Relaxed structures from a DFT study of Fe on Si's site in HfSiO4 (I41/amd)

They can include metastable forms and reference structures, such as a clean host or a free molecule. Learned potentials proposed many of the starting structures, and made any amorphous part.

A periodic cell (FeHf16O64Si15, charge -4, net moment 4 μB), relaxed in HSE06 with forces of up to 0.15 eV/Å left:
96
Lattice="6.5812 -6.5812 5.9708 6.5812 6.5812 5.9708 -6.5812 -6.5812 5.9708" pbc="T T T"
O -1.216 -1.614 2.662
O 1.222 -1.617 2.672
O 1.339 1.29 3.592
Si -0.002 -1.65 3.736
Hf 3.237 1.626 3.805
O 3.357 -0.455 4.143
O 3.293 -2.869 4.155
O -0.001 -2.885 4.782
O -0.029 -0.51 4.887
Si 3.287 -1.651 5.213
Hf -0.006 -5.045 5.257
O 4.459 -4.987 5.583
O -4.49 -4.93 5.607
O -2.094 -4.905 5.671
O 2.076 -4.913 5.673
O 4.514 1.652 5.677
O 2.094 1.68 5.777
O 2.087 -1.648 6.291
O 4.497 -1.592 6.263
Hf 6.578 -1.635 6.596
Si -3.323 -4.934 6.727
Si 3.312 -4.941 6.722
O 6.437 -3.601 6.723
Hf 0 -1.67 6.697
Hf 6.583 5.056 6.686
Si 3.328 1.657 6.776
O 6.589 -6.181 6.917
O 6.566 0.46 7.108
O -0.01 -6.105 7.229
O -0.003 -3.7 7.154
O 6.581 2.871 7.163
O -3.291 -6.159 7.775
O 3.294 -6.154 7.783
O -3.371 -3.73 7.805
O 3.36 -3.724 7.782
O 3.332 0.432 7.828
O 3.352 2.87 7.839
Hf -3.292 -8.209 8.202
Hf 3.3 -8.205 8.197
Hf 3.369 -1.656 8.205
Si 6.576 1.637 8.22
Si 0.001 -4.881 8.259
Fe 6.684 -4.681 8.26
O -1.232 -8.142 8.573
O 1.243 -8.117 8.562
O -1.223 -1.698 8.601
O 1.233 -1.693 8.6
O 5.37 -1.672 8.58
O 7.815 -1.583 8.577
O -1.219 -4.879 9.315
O 1.221 -4.877 9.313
Si 6.631 -2.568 9.27
O 5.359 1.634 9.291
O 7.796 1.631 9.288
O 5.265 -5.173 9.531
Si 0.011 -8.145 9.595
Si 0.005 -1.68 9.652
Hf 3.302 1.64 9.725
Hf 9.849 1.633 9.724
Hf 3.366 -4.953 9.762
O 3.298 -9.443 10.113
O 3.247 -7.031 10.124
O 3.316 -2.857 10.12
O 9.839 -2.861 10.121
O 3.285 -0.434 10.127
O 9.886 -0.441 10.116
O 0.044 -9.397 10.562
O 0 -6.964 10.721
O -0.003 -0.444 10.658
O 0.003 -2.855 10.769
O 6.577 -2.839 10.899
O 6.577 -0.363 10.927
Hf -0.016 -11.512 11.178
Si 3.295 -8.238 11.183
Hf 6.575 -4.976 11.186
Hf 0.002 -4.896 11.217
Si 3.296 -1.65 11.19
Si 9.87 -1.648 11.186
O 2.063 -4.933 11.65
O 4.486 -4.915 11.745
O 2.078 -8.217 12.231
O 11.09 -1.664 12.248
O 4.486 -8.243 12.273
O 2.075 -1.665 12.251
O 4.468 -1.659 12.289
O 8.696 -1.652 12.282
Hf 6.582 -1.557 12.561
Si 3.251 -4.924 12.743
O 6.577 -6.166 13.128
O 6.583 -3.697 13.135
O 3.255 -6.149 13.794
O 3.23 -3.713 13.81
Hf 3.229 -8.232 14.174
Si 6.582 -4.918 14.169
O 7.817 -4.951 15.222
O 5.348 -4.94 15.225

A periodic cell (FeHf16O64Si15, charge -4, net moment 2 μB), relaxed in HSE06 with forces of up to 0.20 eV/Å left:
96
Lattice="6.5812 -6.5812 5.9708 6.5812 6.5812 5.9708 -6.5812 -6.5812 5.9708" pbc="T T T"
O -1.215 -1.614 2.661
O 1.221 -1.62 2.673
O 1.336 1.315 3.575
Si -0.002 -1.654 3.736
Hf 3.23 1.621 3.797
O 3.345 -0.457 4.143
O 3.291 -2.869 4.156
O 0 -2.885 4.784
O -0.029 -0.51 4.88
Si 3.284 -1.652 5.214
Hf -0.006 -5.046 5.26
O 4.463 -4.981 5.593
O -4.487 -4.927 5.611
O -2.093 -4.913 5.666
O 2.078 -4.92 5.666
O 4.517 1.648 5.679
O 2.097 1.665 5.771
O 2.084 -1.65 6.293
O 4.493 -1.59 6.266
Hf 6.578 -1.62 6.582
Si -3.316 -4.937 6.729
Si 3.306 -4.943 6.723
Hf -0.001 -1.663 6.703
Hf 6.585 5.086 6.702
O 6.447 -3.583 6.753
Si 3.329 1.65 6.773
O 6.607 -6.151 6.959
O 6.567 0.461 7.117
O -0.008 -6.11 7.231
O -0.004 -3.698 7.158
O 6.581 2.879 7.163
O -3.281 -6.162 7.774
O 3.283 -6.158 7.782
O -3.348 -3.73 7.802
O 3.338 -3.725 7.781
O 3.339 0.426 7.829
O 3.351 2.866 7.836
Hf -3.29 -8.212 8.202
Hf 3.296 -8.208 8.199
Hf 3.36 -1.662 8.204
Si 6.577 1.648 8.219
Si -0.002 -4.883 8.26
Fe 6.692 -4.585 8.269
O -1.235 -8.151 8.576
O 1.243 -8.132 8.568
O -1.224 -1.685 8.61
O 1.232 -1.682 8.609
O 5.376 -1.723 8.574
O 7.806 -1.641 8.571
Si 6.627 -2.627 9.235
O -1.22 -4.875 9.317
O 1.217 -4.875 9.314
O 5.361 1.635 9.291
O 7.796 1.631 9.288
O 5.255 -5.147 9.51
Si 0.008 -8.151 9.598
Si 0.005 -1.667 9.664
Hf 3.297 1.641 9.725
Hf 9.857 1.634 9.721
Hf 3.363 -4.955 9.759
O 3.3 -9.443 10.114
O 3.256 -7.032 10.123
O 3.306 -2.857 10.12
O 9.847 -2.861 10.121
O 3.292 -0.437 10.124
O 9.879 -0.444 10.115
O 0.031 -9.396 10.582
O -0.002 -6.961 10.717
O -0.003 -0.433 10.678
O 0.002 -2.846 10.773
O 6.586 -2.853 10.861
O 6.577 -0.368 10.929
Hf 6.576 -4.979 11.143
Hf -0.012 -11.508 11.204
Si 3.297 -8.237 11.185
Hf 0.001 -4.885 11.213
Si 3.292 -1.65 11.19
Si 9.874 -1.65 11.188
O 2.059 -4.936 11.654
O 4.482 -4.926 11.737
O 2.08 -8.211 12.232
O 4.489 -8.244 12.275
O 2.076 -1.655 12.256
O 4.471 -1.67 12.282
O 8.695 -1.662 12.279
O 11.091 -1.652 12.253
Hf 6.582 -1.564 12.556
Si 3.251 -4.931 12.741
O 6.578 -6.167 13.127
O 6.582 -3.693 13.126
O 3.248 -6.157 13.794
O 3.232 -3.718 13.807
Hf 3.236 -8.239 14.172
Si 6.582 -4.915 14.164
O 5.347 -4.936 15.224
O 7.818 -4.944 15.22

A periodic cell (FeHf16O64Si15, charge +2, net moment 2 μB), relaxed in DD-RSH-CAM with forces of up to 0.16 eV/Å left:
96
Lattice="6.5812 -6.5812 5.9708 6.5812 6.5812 5.9708 -6.5812 -6.5812 5.9708" pbc="T T T"
O -1.197 -1.618 2.631
O 1.195 -1.605 2.628
Si -0.001 -1.617 3.715
Hf 3.44 1.637 3.78
O 3.296 -2.848 4.152
O 3.276 -0.428 4.157
O -0.003 -0.359 4.741
O 0.004 -2.811 4.804
Hf 0 -4.932 5.219
Si 3.282 -1.642 5.226
O -4.533 -4.986 5.672
O 4.538 -4.98 5.676
O -2.102 -4.932 5.652
O 2.104 -4.936 5.654
O 2.1 1.644 5.706
O 4.52 1.639 5.665
O 2.076 -1.639 6.3
O 4.493 -1.623 6.288
Hf 6.583 -1.583 6.646
Si -3.308 -4.945 6.729
Si 3.31 -4.944 6.73
Hf 0.001 -1.67 6.732
Hf 6.582 4.793 6.67
Si 3.312 1.642 6.755
O 6.595 -3.614 6.884
O 6.564 -6.206 7.037
O 0 -6.129 7.104
O 0 -3.732 7.115
O 6.581 0.442 7.147
O 6.583 2.816 7.152
O -3.32 -6.139 7.817
O 3.33 -6.138 7.82
O -3.333 -3.748 7.815
O 3.332 -3.746 7.815
O 3.321 0.436 7.821
O 3.331 2.849 7.818
Hf -3.291 -8.235 8.209
Hf 3.292 -8.237 8.21
Si -0.001 -4.934 8.178
Fe 6.569 -4.75 8.164
Hf 3.297 -1.647 8.207
Si 6.582 1.621 8.239
O -1.208 -8.157 8.587
O 1.209 -8.155 8.587
O -1.205 -1.676 8.619
O 1.207 -1.678 8.619
O 5.38 -1.695 8.608
O 7.786 -1.688 8.609
O -1.18 -4.938 9.274
O 1.179 -4.939 9.273
O 5.384 1.635 9.314
O 7.779 1.634 9.315
O 7.865 -4.95 9.439
O 5.293 -4.929 9.457
Si 0 -8.171 9.647
Si 0.001 -1.652 9.691
Si 6.582 -1.674 9.679
Hf 3.309 1.634 9.717
Hf 9.855 1.635 9.717
Hf 3.138 -4.945 9.755
O 3.284 -9.43 10.123
O 3.308 -7.009 10.128
O 3.287 -2.879 10.131
O 9.875 -2.877 10.131
O 3.296 -0.458 10.118
O 9.871 -0.456 10.119
O 0 -9.398 10.661
O 6.584 -2.954 10.683
O 0 -6.987 10.752
O 0 -2.878 10.765
O 0.002 -0.45 10.756
O 6.581 -0.49 10.778
Hf 0.003 -11.454 11.069
Si 3.301 -8.224 11.196
Hf -0.001 -4.948 11.215
Si 3.291 -1.659 11.193
Si 9.873 -1.658 11.193
Hf 6.582 -4.947 11.373
O 2.061 -4.943 11.637
O 4.483 -4.938 11.685
O 2.091 -8.202 12.259
O 4.507 -8.222 12.271
O 2.078 -1.654 12.264
O 4.498 -1.67 12.263
O 8.666 -1.667 12.263
O 11.086 -1.655 12.264
Si 3.269 -4.94 12.728
Hf 6.582 -1.616 12.682
O 6.584 -6.145 13.143
O 6.583 -3.717 13.133
O 3.259 -6.145 13.795
O 3.246 -3.732 13.791
Hf 3.285 -8.229 14.178
Si 6.582 -4.927 14.2
O 5.365 -4.924 15.246
O 7.799 -4.924 15.247

A periodic cell (FeHf16O64Si15, charge +1, net moment 3 μB), relaxed in DD-RSH-CAM with forces of up to 0.11 eV/Å left:
96
Lattice="6.5812 -6.5812 5.9708 6.5812 6.5812 5.9708 -6.5812 -6.5812 5.9708" pbc="T T T"
O -1.197 -1.592 2.65
O 1.213 -1.608 2.645
Si 0.011 -1.631 3.717
Hf 3.427 1.65 3.775
O 3.299 -2.837 4.154
O 3.304 -0.421 4.157
O -0.003 -2.833 4.797
O 0.05 -0.404 4.776
Hf -0.004 -4.942 5.225
Si 3.303 -1.635 5.225
O -4.522 -4.893 5.658
O -2.099 -4.938 5.654
O 2.105 -4.94 5.652
O 4.535 -4.887 5.676
O 2.093 1.648 5.667
O 4.519 1.65 5.657
O 2.101 -1.639 6.296
O 4.517 -1.633 6.293
Hf 6.588 4.901 6.648
Si -3.308 -4.931 6.727
Si 3.306 -4.926 6.732
Hf 0.01 -1.664 6.691
Hf 6.588 -1.508 6.673
Si 3.293 1.649 6.731
O 6.588 -6.246 6.88
O 6.57 -3.661 7.05
O 0.011 -6.143 7.121
O 0.012 -3.744 7.108
O 6.586 0.474 7.148
O 6.584 2.856 7.144
O -3.309 -6.13 7.81
O 3.345 -6.134 7.8
O -3.322 -3.736 7.815
O 3.33 -3.724 7.805
O 3.316 0.442 7.801
O 3.307 2.852 7.805
Hf -3.29 -8.221 8.209
Hf 3.298 -8.22 8.211
Fe 6.392 -5.122 8.209
Si 0.028 -4.94 8.189
Hf 3.297 -1.644 8.212
Si 6.579 1.674 8.232
O -1.202 -8.202 8.618
O 1.207 -8.211 8.614
O -1.208 -1.715 8.582
O 1.211 -1.704 8.577
O 5.388 -1.665 8.61
O 7.783 -1.676 8.605
O -1.171 -4.931 9.273
O 1.21 -4.934 9.276
O 5.375 1.656 9.3
O 7.774 1.656 9.312
O 7.854 -4.953 9.371
O 5.271 -4.932 9.541
Si 0.004 -1.7 9.637
Si 0.004 -8.224 9.689
Si 6.587 -1.664 9.693
Hf 3.301 1.654 9.704
Hf 9.853 1.655 9.729
Hf 3.257 -4.931 9.774
O 3.298 -9.428 10.116
O 3.262 -7.017 10.132
O 9.865 -2.859 10.124
O 3.283 -2.842 10.128
O 3.288 -0.431 10.122
O 9.889 -0.443 10.129
O 0.005 -0.473 10.649
O 0.006 -2.877 10.746
O 0.003 -9.425 10.752
O 0.006 -6.999 10.763
O 6.626 -2.879 10.762
O 6.58 -0.455 10.767
Hf 0.008 -11.586 11.084
Si 3.287 -8.227 11.192
Hf 0.017 -4.921 11.196
Si 3.3 -1.637 11.195
Si 9.872 -1.649 11.199
Hf 6.511 -4.929 11.307
O 2.059 -4.93 11.645
O 4.464 -4.932 11.742
O 2.078 -8.234 12.267
O 4.493 -8.212 12.263
O 2.094 -1.653 12.263
O 11.082 -1.675 12.259
O 4.506 -1.649 12.269
O 8.671 -1.639 12.275
Hf 6.591 -1.635 12.686
Si 3.237 -4.933 12.754
O 6.568 -6.157 13.119
O 6.569 -3.728 13.126
O 3.222 -6.145 13.809
O 3.233 -3.726 13.814
Hf 3.293 -8.224 14.181
Si 6.572 -4.946 14.18
O 5.362 -4.95 15.242
O 7.789 -4.949 15.234

A periodic cell (FeHf16O64Si15, charge -4, net moment 2 μB), relaxed in DD-RSH-CAM with forces of up to 0.16 eV/Å left:
96
Lattice="6.5812 -6.5812 5.9708 6.5812 6.5812 5.9708 -6.5812 -6.5812 5.9708" pbc="T T T"
O -1.208 -1.611 2.663
O 1.214 -1.621 2.673
Si -0.001 -1.649 3.735
Hf 3.224 1.62 3.814
O 3.337 -0.466 4.142
O 3.292 -2.865 4.159
O -0.003 -2.871 4.784
O -0.023 -0.512 4.878
Si 3.282 -1.653 5.212
Hf -0.005 -5.039 5.263
O 4.451 -4.991 5.592
O -4.479 -4.923 5.611
O -2.102 -4.912 5.67
O 2.082 -4.917 5.673
O 4.513 1.645 5.686
O 2.108 1.655 5.784
O 2.091 -1.654 6.292
O 4.485 -1.588 6.258
Hf 6.575 -1.634 6.577
Si -3.318 -4.937 6.729
Si 3.307 -4.944 6.725
O 6.427 -3.596 6.722
Hf 0.001 -1.661 6.703
Hf 6.585 5.075 6.697
Si 3.333 1.649 6.781
O 6.619 -6.154 6.946
O 6.568 0.461 7.118
O -0.01 -6.097 7.24
O -0.006 -3.702 7.162
O 6.581 2.863 7.165
O -3.288 -6.155 7.774
O 3.288 -6.151 7.784
O -3.352 -3.737 7.8
O 3.341 -3.729 7.777
O 3.342 0.432 7.834
O 3.351 2.86 7.837
Hf -3.29 -8.212 8.201
Hf 3.297 -8.208 8.193
Fe 6.709 -4.607 8.23
Hf 3.362 -1.663 8.205
Si 6.576 1.638 8.221
Si -0.003 -4.878 8.265
O -1.226 -8.146 8.572
O 1.235 -8.124 8.561
O -1.216 -1.689 8.606
O 1.224 -1.685 8.607
O 5.374 -1.73 8.565
O 7.808 -1.644 8.56
Si 6.628 -2.611 9.235
O -1.214 -4.874 9.319
O 1.208 -4.872 9.318
O 5.366 1.637 9.291
O 7.79 1.633 9.287
O 5.261 -5.134 9.535
Si 0.01 -8.143 9.591
O 7.912 -5.245 9.563
Si 0.004 -1.674 9.659
Hf 3.301 1.64 9.721
Hf 9.851 1.63 9.724
Hf 3.371 -4.953 9.771
O 3.303 -9.437 10.113
O 3.258 -7.04 10.123
O 9.85 -2.857 10.127
O 3.304 -2.849 10.122
O 9.877 -0.451 10.116
O 3.29 -0.443 10.129
O 0.04 -9.379 10.57
O -0.001 -6.966 10.712
O -0.005 -0.449 10.671
O 0.003 -2.843 10.771
O 6.589 -2.84 10.858
O 6.577 -0.354 10.947
Hf -0.016 -11.512 11.191
Si 3.298 -8.238 11.182
Hf 6.576 -4.976 11.158
Hf 0 -4.889 11.219
Si 3.294 -1.65 11.19
Si 9.874 -1.65 11.186
O 2.063 -4.935 11.66
O 4.471 -4.926 11.75
O 2.088 -8.217 12.226
O 11.086 -1.648 12.249
O 4.481 -8.243 12.272
O 2.082 -1.655 12.253
O 4.464 -1.666 12.282
O 8.704 -1.656 12.277
Hf 6.584 -1.561 12.546
Si 3.246 -4.93 12.748
O 6.575 -6.161 13.128
O 6.582 -3.707 13.125
O 3.245 -6.149 13.797
O 3.231 -3.724 13.811
Hf 3.234 -8.239 14.177
Si 6.582 -4.917 14.164
O 5.357 -4.937 15.225
O 7.808 -4.947 15.221

A periodic cell (FeHf16O64Si15, charge -4, net moment 4 μB), relaxed in DD-RSH-CAM with forces of up to 0.12 eV/Å left:
96
Lattice="6.5812 -6.5812 5.9708 6.5812 6.5812 5.9708 -6.5812 -6.5812 5.9708" pbc="T T T"
O -1.208 -1.613 2.66
O 1.213 -1.615 2.671
O 1.344 1.297 3.613
Si -0.003 -1.646 3.734
Hf 3.239 1.623 3.816
O 3.354 -0.463 4.145
O 3.291 -2.862 4.155
O -0.001 -2.87 4.781
O -0.029 -0.514 4.884
Si 3.287 -1.653 5.212
Hf -0.004 -5.032 5.267
O 4.451 -4.984 5.586
O -4.478 -4.934 5.608
O -2.099 -4.905 5.672
O 2.084 -4.912 5.674
O 4.51 1.651 5.684
O 2.107 1.681 5.785
O 2.095 -1.649 6.287
O 4.491 -1.6 6.259
Hf 6.576 -1.643 6.584
Si -3.318 -4.936 6.727
Si 3.311 -4.941 6.723
O 6.457 -3.607 6.698
Hf 0 -1.668 6.696
Hf 6.582 5.044 6.676
Si 3.332 1.658 6.781
O 6.594 -6.194 6.891
O 6.567 0.465 7.109
O -0.007 -6.091 7.238
O -0.003 -3.7 7.162
O 6.581 2.858 7.163
O -3.294 -6.152 7.773
O 3.296 -6.148 7.782
O -3.372 -3.739 7.802
O 3.359 -3.732 7.781
O 3.336 0.438 7.83
O 3.353 2.864 7.841
Hf -3.291 -8.208 8.2
Hf 3.298 -8.204 8.195
Fe 6.681 -4.709 8.24
Hf 3.368 -1.659 8.203
Si 6.577 1.633 8.22
Si 0 -4.876 8.264
O -1.226 -8.135 8.57
O 1.238 -8.116 8.562
O -1.217 -1.698 8.599
O 1.225 -1.694 8.598
O 5.371 -1.683 8.568
O 7.811 -1.595 8.566
O -1.212 -4.877 9.318
O 1.212 -4.875 9.317
Si 6.629 -2.554 9.278
O 5.367 1.635 9.291
O 7.789 1.632 9.287
Si 0.01 -8.139 9.589
O 5.258 -5.166 9.555
Si 0.004 -1.684 9.648
Hf 3.304 1.64 9.726
Hf 9.848 1.633 9.726
Hf 3.363 -4.955 9.773
O 3.299 -9.437 10.114
O 3.251 -7.039 10.125
O 3.313 -2.85 10.122
O 9.84 -2.855 10.123
O 3.286 -0.442 10.127
O 9.884 -0.449 10.117
O 0.036 -9.383 10.551
O -0.001 -6.969 10.716
O -0.004 -0.457 10.65
O 0.002 -2.851 10.764
O 6.573 -2.822 10.903
O 6.577 -0.343 10.956
Hf -0.015 -11.515 11.163
Si 3.294 -8.239 11.183
Hf 6.574 -4.973 11.194
Hf 0.002 -4.897 11.219
Si 3.295 -1.649 11.189
Si 9.87 -1.649 11.185
O 2.067 -4.933 11.658
O 4.473 -4.915 11.754
O 2.084 -8.218 12.225
O 2.08 -1.663 12.247
O 11.084 -1.662 12.244
O 4.478 -8.242 12.27
O 4.458 -1.655 12.287
O 8.705 -1.648 12.281
Hf 6.581 -1.551 12.564
Si 3.247 -4.924 12.749
O 6.579 -6.162 13.13
O 6.582 -3.707 13.138
O 3.251 -6.143 13.797
O 3.229 -3.72 13.812
Hf 3.227 -8.234 14.172
Si 6.582 -4.921 14.169
O 7.811 -4.951 15.219
O 5.354 -4.942 15.222
